First-principles data

- tetragonal ZrH2: LDA volume 8.8 Å³/atom; vs expt.: volume 9.09 Å³/atom (diffraction)
- VWC (I-4m2): LDA volume 11.5 Å³/atom
- NbAs (P63/mmc): PBEsol volume 17.4 Å³/atom; vs expt.: NbAs (I41md): volume 17.39 Å³/atom (diffraction)
- Ru2GeSi (P4/mmm): PBEsol volume 12.9 Å³/atom
- anti-CdI2-type Ta2C, +2% strain applied along the [0001] axis: PBEsol volume 13.8 Å³/atom; vs expt.: unstrained Ta2C (P-3m1): volume 13.77 Å³/atom (293 K, diffraction)
- B2PN (P-4m2): rSCAN volume 8.7 Å³/atom
- zinc-blende HgSe (F-43m): PBEsol volume 29.0 Å³/atom; vs expt.: volume 28.07 Å³/atom (diffraction)
- fcc Cu, at 3 GPa: EAM (force field) volume 11.6 Å³/atom; vs expt.: Cu (Fm-3m) at ambient pressure: volume 11.50 Å³/atom (diffraction)
- PbSn2 (Fm-3m): SCAN volume 33.6 Å³/atom
- Sn2GeSi (P-4m2), under biaxial strain of +1.2% in the (001) plane: LDA volume 26.9 Å³/atom
- GaAl2AsP2 (P3m1): PBEsol volume 21.2 Å³/atom
- graphite (C) (P63/mmc), under biaxial strain of -1.2% in the (0001) plane: rev-vdW-DF2 volume 8.4 Å³/atom; vs expt.: unstrained C (P63/mmc): volume 8.82 Å³/atom (diffraction)